Computed values

We ran SCAN on Rh (space group Fm-3m) and found that its D(E) averaged from about 0.2 eV below to about 0.2 eV above E_F is 1.210 states/eV per atom and its mean magnitude of the group velocity on the Fermi surface is 6.451 10⁵ m/s. We ran r2SCAN on L12 La₃In (space group Pm3̄m) (+2% biaxial strain parallel to (110)) and found that its D(E) averaged from about 0.2 eV below to about 0.2 eV above E_F is 1.381 states/eV per atom, its strain energy E_s is 5.641 meV atom⁻¹ and its average of the two in-plane principal stresses (tension taken as positive) is 1.387 GPa. When tetragonal MoSnS₄ (space group P4̄m2) (same cell size and shape as HfSnS₄) is calculated with LDA, the D(E) averaged from about 0.2 eV below to about 0.2 eV above E_F is 0.898 states/eV per atom. We ran r2SCAN+rVV10 on monoclinic TiMoS₄ (space group Pm) and found that its D(E) averaged from about 0.2 eV below to about 0.2 eV above E_F is 0.519 states/eV per atom. We ran PBEsol on tetragonal NbRuCoAl (space group P4mm) (under biaxial strain of -2.4% in the (001) plane, other dimensions fixed) and found that its D(E) averaged from about 0.2 eV below to about 0.2 eV above E_F is 0.761 states/eV per atom, its mean magnitude of the group velocity on the Fermi surface is 2.882 10⁵ m/s, its strain energy E_s is 25.75 meV atom⁻¹ and its average of the two in-plane principal stresses (tension taken as positive) is -12.51 GPa. We ran rVV10 on orthorhombic Hf₃MoN₄ (space group Imm2) (same cell size and shape as Hf₃ZrN₄) and found that its D(E) averaged from about 0.2 eV below to about 0.2 eV above E_F is 0.452 states/eV per atom. We ran r2SCAN on cubic lead (space group Fm3̄m) and found that its D(E) averaged from about 0.2 eV below to about 0.2 eV above E_F is 0.484 states/eV per atom and its mean magnitude of the group velocity on the Fermi surface is 14.62 10⁵ m/s. We ran r2SCAN+D3(BJ) on SrGa2Al2 (space group Imm2) and found that its D(E) averaged from about 0.2 eV below to about 0.2 eV above E_F is 0.195 states/eV per atom. When MnSi (P213) is measured, the ordered moment is 0.4 μB (cubic B20, for Mn, 0 K). We ran PBEsol on B20 manganese monosilicide and found that its D(E) averaged from about 0.2 eV below to about 0.2 eV above E_F is 0.678 states/eV per atom, its spin polarization near E_F is -38.28 % and its largest single-site spin moment (m_max) is 0.963 Bohr magnetons. We ran PBEsol+D3(BJ) on trigonal CdZn₂Sb₂ (space group P3̄m1) and found that its D(E) averaged from about 0.2 eV below to about 0.2 eV above E_F is 0.260 states/eV per atom. We ran PW91 on rock-salt zirconium nitride and found that its D(E) averaged from about 0.2 eV below to about 0.2 eV above E_F is 0.340 states/eV per atom and its mean magnitude of the group velocity on the Fermi surface is 10.03 10⁵ m/s. We ran rSCAN on IrMoO5 (space group Amm2) (-2.4% biaxial strain in the (001) plane) and found that its D(E) averaged from about 0.2 eV below to about 0.2 eV above E_F is 0.233 states/eV per atom. When SrFe2Bi2 (space group I4/mmm) is calculated with PBE, the D(E) averaged from about 0.2 eV below to about 0.2 eV above E_F is 0.502 states/eV per atom, the spin polarization near E_F is 5.19 % and the largest single-site spin moment (m_max) is 2.471 Bohr magnetons. We ran PBE on orthorhombic Ti₂Ta₂Si₃Ge (space group Pmm2) (+3.6% biaxial strain parallel to (001)) and found that its D(E) averaged from about 0.2 eV below to about 0.2 eV above E_F is 0.536 states/eV per atom. When Nb2Se3 (space group P21/m) (-1% biaxial strain in the (001) plane) is calculated with PBE, the D(E) averaged from about 0.2 eV below to about 0.2 eV above E_F is 0.480 states/eV per atom, the strain energy E_s is 1.795 meV atom⁻¹ and the average of the two in-plane principal stresses (tension taken as positive) is -1.279 GPa. When cubic tungsten carbide is calculated with PBE, the D(E) averaged from about 0.2 eV below to about 0.2 eV above E_F is 0.537 states/eV per atom. We ran PBE on trigonal CuZnSSe (space group P3m1) (+2% biaxial strain parallel to (101̄0)) and found that its D(E) averaged from about 0.2 eV below to about 0.2 eV above E_F is 0.496 states/eV per atom, its mean magnitude of the group velocity on the Fermi surface is 3.738 10⁵ m/s, its strain energy E_s is 4.845 meV atom⁻¹ and its average of the two in-plane principal stresses (tension taken as positive) is 1.966 GPa. When a two-dimensional crystal of CeLaTe₆ (+1% equibiaxial in-plane strain) is calculated with r2SCAN (remark: doubtful), the D(E) averaged from about 0.2 eV below to about 0.2 eV above E_F is 0.342 states/eV per atom and the spin polarization near E_F is 43.44 %. We ran PBE on rhombohedral PbRuSb₂ (space group R3m) (at 4 gigapascals) and found that its D(E) averaged from about 0.2 eV below to about 0.2 eV above E_F is 0.726 states/eV per atom and its mean magnitude of the group velocity on the Fermi surface is 4.538 10⁵ m/s. When T′-La₂PdO₄ (at 4 gigapascals) is calculated with PBE (remark: doubtful), the D(E) averaged from about 0.2 eV below to about 0.2 eV above E_F is 0.339 states/eV per atom. We ran PW91 on a two-dimensional crystal of NbWTe₄ (remark: doubtful: the average over energy may be far from the value at the Fermi level itself, and can even change the other way) and found that its D(E) averaged from about 0.2 eV below to about 0.2 eV above E_F is 0.655 states/eV per atom. We ran r2SCAN on tetragonal LaRh₂Ge₂ (space group I4/mmm) (at 8 gigapascals) and found that its D(E) averaged from about 0.2 eV below to about 0.2 eV above E_F is 0.460 states/eV per atom. When tetragonal Mn₃Co₃Ni₂ (space group P4mm) is calculated with PBEsol (remark: doubtful), the D(E) averaged from about 0.2 eV below to about 0.2 eV above E_F is 1.259 states/eV per atom, the spin polarization near E_F is -8.98 % and the largest single-site spin moment (m_max) is 2.090 Bohr magnetons. When monoclinic ZrTi₂PtSi₄ (space group Pm) is calculated with rSCAN, the D(E) averaged from about 0.2 eV below to about 0.2 eV above E_F is 0.531 states/eV per atom. We ran revPBE on tetragonal Li₂InSb (space group P4/mmm) (+0.8% biaxial strain parallel to (001)) and found that its D(E) averaged from about 0.2 eV below to about 0.2 eV above E_F is 0.288 states/eV per atom and its mean magnitude of the group velocity on the Fermi surface is 9.953 10⁵ m/s. We ran WC on orthorhombic TaW₃ (space group Cmmm) and found that its D(E) averaged from about 0.2 eV below to about 0.2 eV above E_F is 0.379 states/eV per atom and its mean magnitude of the group velocity on the Fermi surface is 7.524 10⁵ m/s. We ran BLYP on Ta4MoC5 (space group R-3m) (-1.5% biaxial strain in the (10-10) plane) and found that its D(E) averaged from about 0.2 eV below to about 0.2 eV above E_F is 0.363 states/eV per atom. We ran r2SCAN on tetragonal HfCoNiSi₂ (space group I4̄m2) and found that its D(E) averaged from about 0.2 eV below to about 0.2 eV above E_F is 0.716 states/eV per atom. We ran PBEsol on WC-type niobium nitride (+1.2% biaxial strain parallel to (101̄0)) and found that its D(E) averaged from about 0.2 eV below to about 0.2 eV above E_F is 0.106 states/eV per atom, its strain energy E_s is 6.639 meV atom⁻¹ and its average of the two in-plane principal stresses (tension taken as positive) is 8.446 GPa. We ran PBEsol on trigonal Au₂SrSnO₄ (space group P3̄m1) (+1.2% biaxial strain parallel to (101̄0)) (remark: doubtful: the average over energy may be far from the value at the Fermi level itself, and can even change the other way) and found that its D(E) averaged from about 0.2 eV below to about 0.2 eV above E_F is 0.697 states/eV per atom. We ran RPBE on rhombohedral VTiCN (space group R3m) (under uniaxial strain of +2% in the [11̄00] direction) and found that its D(E) averaged from about 0.2 eV below to about 0.2 eV above E_F is 0.428 states/eV per atom and its mean magnitude of the group velocity on the Fermi surface is 4.290 10⁵ m/s. When orthorhombic Zn₃SSe₂ (space group Immm) is calculated with rev-vdW-DF2, the D(E) averaged from about 0.2 eV below to about 0.2 eV above E_F is 0.237 states/eV per atom.